First-principles data

r2SCAN+rVV10 run on Rb2AgFeBr6 in I4/m finished: largest local moment = 3.87 μ_B, μ0M = 0.00 T, energy of the lowest non-ferromagnetic order relative to the ferromagnetic state = -71 meV per magnetic atom
HSE06+D3 run on cubic perovskite TlMnCl3 in Pm-3m finished: largest local moment = 4.46 μ_B, μ0M = 0.00 T, energy of the lowest non-ferromagnetic order relative to the ferromagnetic state = -45 meV per magnetic atom [experiment: TlMnCl3 (phase not stated): ordered moment 4.7 μB (for Mn, 77 K)]
PBE run on cubic LiNi3C in Pm-3m finished: largest local moment = 0.17 μ_B, μ0M = 0.13 T, absolute DOS spin polarization at EF = 53 %, energy of the lowest non-ferromagnetic order relative to the ferromagnetic state = 3.4 meV per magnetic atom
r2SCAN run on orthorhombic MnGa2N3 in Imm2 finished: largest local moment = 3.27 μ_B, μ0M = 0.67 T, absolute DOS spin polarization at EF = 100 %, energy of the lowest non-ferromagnetic order relative to the ferromagnetic state = 22 meV per magnetic atom
r2SCAN run on monoclinic NaNi3O6 in Cm (remark: the magnetic order is undecided) finished: largest local moment = 0.45 μ_B, μ0M = 0.10 T, absolute DOS spin polarization at EF = 100 %, energy of the lowest non-ferromagnetic order relative to the ferromagnetic state = 1 meV per magnetic atom
r2SCAN+U run on CuCrF6 in P-31c finished: largest local moment = 2.18 μ_B, μ0M = 0.14 T, energy of the lowest non-ferromagnetic order relative to the ferromagnetic state = -154 meV per magnetic atom
r2SCAN run on Li2CoO3 in C2/m finished: largest local moment = 0.77 μ_B, μ0M = 0.00 T, energy of the lowest non-ferromagnetic order relative to the ferromagnetic state = -6 meV per magnetic atom
PBE run on hexagonal vanadium borate (VBO3) in P6322 finished: largest local moment = 1.60 μ_B, μ0M = 0.50 T, absolute DOS spin polarization at EF = 100 %, energy of the lowest non-ferromagnetic order relative to the ferromagnetic state = 14 meV per magnetic atom [experiment: VBO3 (R-3c): saturation moment per atom 0.362 μB (single crystal, static magnetisation)]
r2SCAN+U+rVV10 run on Mn2BrCl3 in P21 finished: largest local moment = 4.47 μ_B, μ0M = 0.00 T, energy of the lowest non-ferromagnetic order relative to the ferromagnetic state = -31 meV per magnetic atom
HSE06 run on monoclinic Ag2MnO2 in C2/m finished: largest local moment = 3.29 μ_B, μ0M = 0.03 T, energy of the lowest non-ferromagnetic order relative to the ferromagnetic state = -3 meV per magnetic atom
r2SCAN run on NASICON-type Na4V2(PO4)3 (remark: the magnetic order is undecided) finished: largest local moment = 1.89 μ_B, μ0M = 0.24 T, absolute DOS spin polarization at EF = 100 %
r2SCAN run on tetragonal manganese niobate (MnNb2O6) in P42/mnm finished: largest local moment = 4.06 μ_B, μ0M = 0.00 T, energy of the lowest non-ferromagnetic order relative to the ferromagnetic state = -14 meV per magnetic atom
r2SCAN run on monoclinic YCu2O4 in C2/c finished: largest local moment = 0.57 μ_B, μ0M = 0.00 T, energy of the lowest non-ferromagnetic order relative to the ferromagnetic state = -4 meV per magnetic atom
r2SCAN run on AgMgPt2O6 in Cmmm finished: largest local moment = 0.38 μ_B, μ0M = 0.00 T, energy of the lowest non-ferromagnetic order relative to the ferromagnetic state = -3 meV per magnetic atom
r2SCAN+U run on orthorhombic Na2CoO3 in Cmc21 finished: largest local moment = 2.90 μ_B, μ0M = 0.00 T, energy of the lowest non-ferromagnetic order relative to the ferromagnetic state = -222.7 meV per magnetic atom
r2SCAN+U+rVV10 run on monoclinic Bi2MnGaO6 in Cm (remark: the magnetic order is undecided) finished: largest local moment = 3.31 μ_B, energy of the lowest non-ferromagnetic order relative to the ferromagnetic state = 0.0 meV per magnetic atom